Calculated properties

trigonal In3GaAl2N6 in No. 156 (biaxial ε∥ = +1%, (10-10) plane) was studied in r²SCAN, where its c equals 16.54 Å, its theoretical density equals 5.748 g/cm3, its average nearest-neighbor distance ⟨dNN⟩ equals 1.997 Å, its shortest Al–X distance (X in the first shell) equals 1.887 Å, its longest Al bond length in the first coordination shell equals 2.011 Å and its lattice strain Δd/d0 of the (10-10) planes equals -0.769 %. tetragonal Na8IrPtO8 in No. 83 (+2.4% strain applied along the [110] axis) was studied in GGA-PBEsol, where its c equals 4.654 Å, its theoretical density equals 4.813 g/cm3, its average nearest-neighbor distance ⟨dNN⟩ equals 2.094 Å, its shortest Pt–X distance (X in the first shell) equals 1.965 Å, its longest Pt bond length in the first coordination shell equals 1.966 Å and its mean strain normal to the load axis equals -0.347 %. alpha-HgS (biaxial ε∥ = -0.75%, (10-10) plane) was studied in PBE+D3(BJ), where its c equals 9.439 Å, its theoretical density equals 8.181 g/cm3, its average nearest-neighbor distance ⟨dNN⟩ equals 2.410 Å, its shortest S–X distance (X in the first shell) equals 2.409 Å, its longest S bond length in the first coordination shell equals 2.412 Å and its lattice strain Δd/d0 of the (10-10) planes equals 0.657 %. Experimentally, unstrained HgS (α (cinnabar), P3121) has a density of 8.187 g/cm³. Experimentally, unstrained HgS (α, cinnabar, P3121) has a = 4.149, c = 9.495 Å. hexagonal CdZnSi in No. 187 was studied in GGA-PBE (remark: doubtful), where its c equals 11.42 Å. Within GGA-PBE, tetragonal Li4Cu2GeSb in No. 115 (biaxial ε∥ = +3.6%, (100) plane) is found to have a c of 6.455 Å, a theoretical density of 4.703 g/cm3, an average nearest-neighbor distance ⟨dNN⟩ of 2.630 Å, a shortest Ge–X distance (X in the first shell) of 2.568 Å, a longest Ge bond length in the first coordination shell of 2.691 Å and a lattice strain Δd/d0 of the (100) planes of -1.301 %. rhombohedral ordered SnS1.75Se0.25 in No. 160 (-1.2% strain applied along the [11-20] axis) was studied in GGA-PBEsol, where its c equals 17.93 Å, its theoretical density equals 4.607 g/cm3, its average nearest-neighbor distance ⟨dNN⟩ equals 2.578 Å, its shortest Se–X distance (X in the first shell) equals 2.681 Å, its longest Se bond length in the first coordination shell equals 2.692 Å and its mean strain normal to the load axis equals 0.268 %. tetragonal RbCuMnS2 in No. 119 (biaxial ε∥ = +0.5%, (100) plane) was studied in GGA-PBEsol, where its c equals 13.49 Å, its theoretical density equals 4.378 g/cm3, its average nearest-neighbor distance ⟨dNN⟩ equals 2.568 Å, its shortest Cu–X distance (X in the first shell) equals 2.355 Å, its longest Cu bond length in the first coordination shell equals 2.361 Å and its lattice strain Δd/d0 of the (100) planes equals -0.244 %. tetragonal MnFeNi6 in No. 123 (biaxial ε∥ = +1%, (100) plane) was studied in GGA-PBE, where its c equals 7.181 Å, its theoretical density equals 8.465 g/cm3, its average nearest-neighbor distance ⟨dNN⟩ equals 2.498 Å, its shortest Mn–X distance (X in the first shell) equals 2.515 Å and its longest Mn bond length in the first coordination shell equals 2.560 Å. Within GGA-PBEsol, trigonal GeSi3C3Sn in No. 156 (biaxial ε∥ = +1.5%, (10-10) plane) is found to have a c of 11.68 Å, a theoretical density of 4.543 g/cm3, an average nearest-neighbor distance ⟨dNN⟩ of 1.997 Å, a shortest Ge–X distance (X in the first shell) of 2.300 Å, a longest Ge bond length in the first coordination shell of 2.420 Å and a lattice strain Δd/d0 of the (10-10) planes of -0.979 %. Within GGA-PBEsol, tetragonal BaSrHf2O6 in No. 123 (biaxial ε∥ = +1%, (100) plane) is found to have a c of 8.332 Å, a theoretical density of 7.896 g/cm3, an average nearest-neighbor distance ⟨dNN⟩ of 2.236 Å, a shortest Ba–X distance (X in the first shell) of 2.925 Å, a longest Ba bond length in the first coordination shell of 2.982 Å and a lattice strain Δd/d0 of the (100) planes of -0.441 %. AuAg9In2 in P4/mmm (+2.4% biaxial strain in the (100) plane) was studied in GGA-PBEsol, where its c equals 12.45 Å, its theoretical density equals 11.00 g/cm3, its average nearest-neighbor distance ⟨dNN⟩ equals 2.866 Å, its shortest Au–X distance (X in the first shell) equals 2.835 Å, its longest Au bond length in the first coordination shell equals 2.927 Å and its lattice strain Δd/d0 of the (100) planes equals -3.487 %. trigonal Sc2Ge2Te5 in No. 164 (+2.4% strain applied along the [11-20] axis) was studied in rev-vdW-DF2 (remark: doubtful), where its c equals 16.94 Å. tetragonal Ti2CrMoAl12 in No. 123 (+1.5% strain applied along the [100] axis) was studied in GGA-PBEsol, where its c equals 16.69 Å, its theoretical density equals 3.900 g/cm3, its average nearest-neighbor distance ⟨dNN⟩ equals 2.690 Å, its shortest Mo–X distance (X in the first shell) equals 2.690 Å, its longest Mo bond length in the first coordination shell equals 2.864 Å and its mean strain normal to the load axis equals -0.422 %. Within PBE+D3(BJ), 2H-WSe2 in No. 194 (+3% strain applied along the [11-20] axis) is found to have a c of 12.73 Å, a theoretical density of 9.341 g/cm3, an average nearest-neighbor distance ⟨dNN⟩ of 2.529 Å, a shortest Se–X distance (X in the first shell) of 2.529 Å, a longest Se bond length in the first coordination shell of 2.551 Å and a mean strain normal to the load axis of -0.519 %. As measured, unstrained WSe2 (2H, P63/mmc) has c = 12.95 Å (X-ray diffraction). As measured, unstrained WSe2 (hexagonal, P63/mmc) has a density of 9 g/cm³. Within GGA-PBE, tetragonal ordered Hf0.125Zr0.875N in No. 139 (+1% strain applied along the [100] axis) is found to have a c of 18.33 Å, a theoretical density of 7.935 g/cm3, an average nearest-neighbor distance ⟨dNN⟩ of 2.283 Å, a shortest Zr–X distance (X in the first shell) of 2.285 Å, a longest Zr bond length in the first coordination shell of 2.318 Å and a mean strain normal to the load axis of -0.147 %. Within GGA-PBEsol, L10 TiAl (-1% strain applied along the [100] axis) is found to have a c of 4.061 Å, a theoretical density of 3.953 g/cm3, an average nearest-neighbor distance ⟨dNN⟩ of 2.768 Å, a shortest Al–X distance (X in the first shell) of 2.768 Å, a longest Al bond length in the first coordination shell of 2.827 Å and a mean strain normal to the load axis of 0.270 %. Experiment gives TiAl (tetragonal P4/mmm) a = 2.831, c = 4.067 Å (phase in multiphase Ta-doped Ti-Al alloy, XRD Rietveld refinement). Experiment gives unstrained TiAl (γ, L1_0, P4/mmm) a density of 3.837 g/cm³. Within r2SCAN+D3(BJ), tetragonal HgBr in No. 139 (+1.6% strain applied along the [100] axis) is found to have a c of 11.29 Å, a theoretical density of 7.649 g/cm3, an average nearest-neighbor distance ⟨dNN⟩ of 2.588 Å, a shortest Hg–X distance (X in the first shell) of 2.588 Å, a longest Hg bond length in the first coordination shell of 2.592 Å and a mean strain normal to the load axis of -0.771 %. When unstrained HgBr (I4/mmm) is measured, the density is 7.51 g/cm³. When unstrained HgBr (HgCl type, I4/mmm) is measured, a = 4.66, c = 11.12 Å. Within GGA-PBEsol, tetragonal CsMnSb in No. 129 (remark: doubtful) is found to have a c of 9.028 Å. When CsMnSb (P4/nmm) is measured, c = 8.891 Å (powder, 10 K, neutron diffraction). Within GGA-PBEsol, shandite-type Ni3Pb2Se2 (biaxial ε∥ = -1.5%, (10-10) plane) is found to have a c of 14.01 Å, a theoretical density of 9.862 g/cm3, an average nearest-neighbor distance ⟨dNN⟩ of 2.422 Å, a shortest Ni–X distance (X in the first shell) of 2.276 Å, a longest Ni bond length in the first coordination shell of 2.279 Å and a lattice strain Δd/d0 of the (10-10) planes of 1.826 %. When unstrained Ni3Pb2Se2 (R-3m) is measured, a = 5.617, c = 14.286 Å. tetragonal SrPt2As2 in No. 129 (biaxial ε∥ = -2.4%, (100) plane) was studied in GGA-PBEsol, where its c equals 9.732 Å, its theoretical density equals 10.83 g/cm3, its average nearest-neighbor distance ⟨dNN⟩ equals 2.617 Å, its shortest As–X distance (X in the first shell) equals 2.448 Å, its longest As bond length in the first coordination shell equals 2.603 Å and its lattice strain Δd/d0 of the (100) planes equals 3.150 %. hexagonal ordered Ta0.5Nb0.5C in No. 187 (biaxial ε∥ = +0.75%, (10-10) plane) was studied in GGA-PBEsol, where its c equals 5.753 Å, its theoretical density equals 10.81 g/cm3, its average nearest-neighbor distance ⟨dNN⟩ equals 2.259 Å, its shortest C–X distance (X in the first shell) equals 2.258 Å, its longest C bond length in the first coordination shell equals 2.269 Å and its lattice strain Δd/d0 of the (10-10) planes equals -0.450 %. hexagonal Mg2Ni (biaxial ε∥ = -2.4%, (10-10) plane) was studied in GGA-PBEsol, where its c equals 12.74 Å, its theoretical density equals 3.692 g/cm3, its average nearest-neighbor distance ⟨dNN⟩ equals 2.585 Å, its shortest Ni–X distance (X in the first shell) equals 2.510 Å, its longest Ni bond length in the first coordination shell equals 2.671 Å and its lattice strain Δd/d0 of the (10-10) planes equals 1.607 %. When unstrained Mg2Ni (Mg2Ni type, P6222) is measured, the density is 3.46 g/cm³. When unstrained Mg2Ni (P6222) is measured, a = 5.205, c = 13.236 Å (diffraction). tetragonal Ba2PbSnO6 in No. 123 (-0.75% strain applied along the [100] axis) was studied in GGA-PBEsol, where its c equals 4.219 Å, its theoretical density equals 7.761 g/cm3, its average nearest-neighbor distance ⟨dNN⟩ equals 2.249 Å, its shortest O–X distance (X in the first shell) equals 2.050 Å, its longest O bond length in the first coordination shell equals 2.152 Å and its mean strain normal to the load axis equals 0.187 %. tetragonal Y2PCl3 in No. 123 (biaxial ε∥ = +0.75%, (100) plane) was studied in GGA-PBEsol, where its c equals 5.270 Å, its theoretical density equals 3.297 g/cm3, its average nearest-neighbor distance ⟨dNN⟩ equals 2.667 Å, its shortest Y–X distance (X in the first shell) equals 2.635 Å, its longest Y bond length in the first coordination shell equals 2.756 Å and its lattice strain Δd/d0 of the (100) planes equals -0.136 %. trigonal KPtS6I in No. 149 (biaxial ε∥ = +0.75%, (10-10) plane) was studied in GGA-PBEsol, where its c equals 7.451 Å, its theoretical density equals 3.768 g/cm3, its average nearest-neighbor distance ⟨dNN⟩ equals 2.458 Å, its shortest Pt–X distance (X in the first shell) equals 2.346 Å, its longest Pt bond length in the first coordination shell equals 2.349 Å and its lattice strain Δd/d0 of the (10-10) planes equals -0.618 %. tetragonal Rb2Sn2O5 in No. 123 (+2.4% strain applied along the [100] axis) was studied in GGA-PBE, where its c equals 9.323 Å, its theoretical density equals 5.327 g/cm3, its average nearest-neighbor distance ⟨dNN⟩ equals 2.239 Å, its shortest Sn–X distance (X in the first shell) equals 2.027 Å, its longest Sn bond length in the first coordination shell equals 2.090 Å and its mean strain normal to the load axis equals -0.917 %. tetragonal CuCd2GaS4 in No. 121 (biaxial ε∥ = -2.4%, (100) plane) was studied in GGA-PBE, where its c equals 11.12 Å, its theoretical density equals 4.585 g/cm3, its average nearest-neighbor distance ⟨dNN⟩ equals 2.377 Å, its shortest S–X distance (X in the first shell) equals 2.323 Å, its longest S bond length in the first coordination shell equals 2.536 Å and its lattice strain Δd/d0 of the (100) planes equals 3.123 %. Within GGA-PBEsol, trigonal TiMoCN in No. 156 (biaxial ε∥ = -1.2%, (10-10) plane) is found to have a c of 10.84 Å, a theoretical density of 7.156 g/cm3, an average nearest-neighbor distance ⟨dNN⟩ of 2.127 Å, a shortest N–X distance (X in the first shell) of 2.142 Å, a longest N bond length in the first coordination shell of 2.206 Å and a lattice strain Δd/d0 of the (10-10) planes of 0.701 %. hexagonal RhCo in No. 187 (biaxial ε∥ = +2.4%, (10-10) plane) was studied in GGA-PBEsol, where its c equals 4.237 Å, its theoretical density equals 10.59 g/cm3, its average nearest-neighbor distance ⟨dNN⟩ equals 2.602 Å, its shortest Rh–X distance (X in the first shell) equals 2.602 Å, its longest Rh bond length in the first coordination shell equals 2.683 Å and its lattice strain Δd/d0 of the (10-10) planes equals -1.587 %. Within rev-vdW-DF2, trigonal Ti2PtSe2Te4 in No. 156 (-1.5% strain applied along the [11-20] axis) is found to have a c of 18.14 Å, a theoretical density of 7.068 g/cm3, an average nearest-neighbor distance ⟨dNN⟩ of 2.656 Å, a shortest Se–X distance (X in the first shell) of 2.573 Å, a longest Se bond length in the first coordination shell of 2.593 Å and a mean strain normal to the load axis of 0.562 %. CeRu2Si2 in I4/mmm (-2% biaxial strain in the (100) plane) was studied in GGA-PBEsol, where its c equals 9.410 Å, its theoretical density equals 8.160 g/cm3, its average nearest-neighbor distance ⟨dNN⟩ equals 2.494 Å, its shortest Ru–X distance (X in the first shell) equals 2.348 Å, its longest Ru bond length in the first coordination shell equals 2.377 Å and its lattice strain Δd/d0 of the (100) planes equals 1.889 %. When unstrained CeRu2Si2 (ThCr2Si2 type, I4/mmm) is measured, a = 4.192, c = 9.78 Å. Within r²SCAN, tetragonal BaCu2O2 in No. 141 (biaxial ε∥ = -3%, (100) plane) is found to have a c of 9.757 Å, a theoretical density of 6.141 g/cm3, an average nearest-neighbor distance ⟨dNN⟩ of 1.955 Å, a shortest Ba–X distance (X in the first shell) of 2.504 Å, a longest Ba bond length in the first coordination shell of 2.958 Å and a lattice strain Δd/d0 of the (100) planes of 3.302 %. When unstrained BaCu2O2 (I41/amd) is measured, a = 5.722, c = 10.064 Å (diffraction).